Formula	Space group	System	Method	Remark	Result	experimental value
BaCaOS	P6_3mc	-	PBEsol+U+D4	-	electron effective mass 0.36 electron masses	-
intermetallic MoZn4	Im-3m	-	DFT-PBEsol	-	formation energy 0.71 eV per atom	-
trigonal barium disilicide	P-3m1	-1.5% isotropic strain within the (0001) plane	PBEsol+D3	-	density of states within about 0.2 eV of the Fermi level 0.340 states/eV per atom; mean Fermi velocity 6.105 10⁵ m/s; energy relative to the unstrained cell 4.682 meV/atom; mean in-plane stress, positive in tension -2.196 GPa	-
KRb3Cl4F4	Amm2	+3.6% shear strain between [001] and [100]	DFT (r2SCAN)	-	lowest optical phonon at the zone centre (negative if imaginary) 46.88 cm⁻¹	-
Hf4RhIn	P4/mmm	+2.4% biaxial strain in the (001) plane, other dimensions held	DFT (r2SCAN)	-	lowest optical phonon at the zone centre (negative if imaginary) 48.56 cm⁻¹	-
B1 lead telluride	-	-	DFT-PBEsol	-	bulk modulus 45 GPa	bulk modulus 41.3 GPa (cubic, from single-crystal elastic constants)
intermetallic ScMnPb	P6_3/mmc	-	rev-vdW-DF2	-	calculated band gap 0.00 eV	-
intermetallic Ru2Ni	P-62m	-	DFT-PBEsol	-	bulk modulus 307 GPa	-
LiGaSTe	Cc	-	DFT (r2SCAN)	-	shear modulus (Hill average) 18.59 GPa; Young's modulus (Hill average) 47.84 GPa; Poisson's ratio (Hill average) 0.287; longitudinal speed of sound in a polycrystal 3.952 km/s; transverse speed of sound in a polycrystal 2.162 km/s	-
vanadium cobalt silicide VCoSi	P6_3mc	-	DFT-PBEsol	-	density of states within about 0.2 eV of the Fermi level 0.358 states/eV per atom	-
intermetallic Rh2CuGa	Fm-3m	-	PET-OMAD-S (machine-learned potential)	-	volume 12.9 Å³ per atom	-
zirconium aluminum carbide ZrAlC2	P4/mmm	-	DFT (r2SCAN)	-	density of states within about 0.2 eV of the Fermi level 0.591 states/eV per atom; mean Fermi velocity 4.705 10⁵ m/s	-
SrCu2GeS3Se	P1	-	DFT-PBEsol	-	bulk modulus 42 GPa	-
Sn5PbSi4Ge2	P1	-	DFT-PBEsol	-	highest zone-centre vibration of the computed cell 373.7 cm⁻¹; energy of mixing from Sn3Si2Ge and Pb3Si2Ge in the Imm2 structure 7.116 meV/atom	-
Zn2Hg2SeTe3	P3m1	-2.4% isotropic strain within the (10-10) plane	SG4	-	calculated band gap 0.00 eV	-
Pb2Sb2O4BrCl	Amm2	-1.6% uniaxial strain along [001]	DFT (r2SCAN)	-	volume 19.4 Å³ per atom	-
intermetallic HfSn2	I4/mcm	-	r²SCAN+D3(BJ)+SOC	-	volume 25.1 Å³ per atom	-
Mo	Im-3m	-3% uniaxial strain along [001]	DFT-PBEsol	-	volume 15.1 Å³ per atom	unstrained Mo (Im-3m): volume 15.58 Å³/atom (diffraction)
rubidium barium tantalum oxide RbBa2TaO5	Immm	-0.8% isotropic strain within the (010) plane	r²SCAN+D3(BJ)	-	lowest optical phonon at the zone centre (negative if imaginary) 62.21 cm⁻¹; mean electronic relative permittivity 3.886; long-wavelength refractive index (mean over directions) 1.971	-
SnSiO4	Cmmm	-	DFT (r2SCAN)	-	lattice constant a 6.250 Å; lattice constant b 6.422 Å; lattice constant c 2.945 Å; density 5.923 g/cm³; mean distance to the nearest neighbour 1.833 Å	-
NiAu4In	P4/mmm	on the lattice of NiAu4Ag	DFT-PBEsol	-	lowest optical phonon at the zone centre (negative if imaginary) 41.33 cm⁻¹	-
SrMg5Sb4	P-3m1	-	DFT (r2SCAN)	-	hole mass (harmonic mean over directions) 0.241 m_e; shear modulus (Hill average) 20.69 GPa; Young's modulus (Hill average) 53.66 GPa; elastic constant C11 78.40 GPa; elastic constant C12 36.50 GPa	-
PdSe2F	C2221	-	DFT (LDA)	without LO-TO splitting	highest zone-center phonon 341 cm⁻¹	-
Sr3In2O5Se	P4/mmm	-	DFT-PBEsol	-	bulk modulus 85 GPa	-
Mg5S2Te3	I-4m2	-	SCAN+rVV10	doubtful	hole mass (harmonic mean over directions) 0.599 m_e	-
famatinite (Cu3SbS4)	-	uniaxially strained by -1% along [100]	SevenNet-l3i5 (machine-learned potential)	-	volume 19.8 Å³ per atom	unstrained Cu3SbS4 (I-42m): volume 19.55 Å³/atom (diffraction)
barium silver platinum silicide BaAg2PtSi	I4mm	-	optB86b-vdW	-	density of states within about 0.2 eV of the Fermi level 0.540 states/eV per atom	-
rubidium potassium gold phosphide RbKAuP	P2_1/m	-	MS2	-	volume 29.3 Å³ per atom	-
intermetallic MgScPtRh	F-43m	-	HISS	-	lowest optical phonon at the zone centre (negative if imaginary) 146.7 cm⁻¹	-
rubidium sodium zinc fluoride RbNaZnF6	P312	-	DFT-PBEsol	-	elastic constant C44 10.28 GPa; Poisson's ratio (Hill average) 0.337; longitudinal speed of sound in a polycrystal 3.222 km/s; transverse speed of sound in a polycrystal 1.599 km/s; elastic Debye temperature 205.7 K	-
Ga3AlPAs3	Pmm2	-	GFN1-xTB (tight binding)	-	lowest optical phonon at the zone centre (negative if imaginary) 56.80 cm⁻¹	-
SnHfO3	R3m	-4.5% biaxial strain in the (0001) plane	DFT (r2SCAN)	-	lattice constant a 5.604 Å; lattice constant c 7.569 Å; density 8.353 g/cm³; mean distance to the nearest neighbour 2.030 Å; shortest distance from Sn to its first shell of neighbours 2.221 Å; longest distance from Sn to its first shell of neighbours 2.221 Å	-